Within DFT (r2SCAN), Fe2Al3 [I4/mmm] is found to have a bulk modulus K of 124 GPa.
Bi1 Ca1 O6 Sm1 Sr1 [No. 7] was studied in r²SCAN+rVV10, where its volume equals 14.4 A^3/atom.
CaW31 [Fm-3m] (no spin) was studied in DFT (r2SCAN), where its theoretical density equals 18.54 g/cc, its cohesive energy of the solid equals 7.67 eV/atom and its D(EF) equals 0.434 per eV per atom.
Within DFT (PBEsol), a (112) slab of Th2 Tl1 [No. 140] is found to have a work function φ of 3.55 eV.
Cl1 Cu1 Hg1 Se1 [No. 55] was studied in DFT (r2SCAN), where its volume equals 24.0 A^3/atom. In experiments on it, the volume is 23.54 Å³/atom (diffraction).
ordered GeTe0.875S0.125 [No. 2] was studied in the study of doping limits (r²SCAN+rVV10, against HSE06's band edges), where its n-type doping limit below the CBM equals 0.20 eV and its p-type dopability limit above the valence band edge equals -0.48 eV.
Within DFT (r2SCAN), La2 Mg1 O4 [No. 64] is found to have a theoretical density of 6.32 g/cc, an E_compound − E_competing phases of 35 meV per atom and a cohesive energy of the solid of 6.44 eV/atom.
A (010) slab of Be1 Ge1 N2 [No. 26] was studied in DFT (r2SCAN), where its ionization potential equals 6.44 eV.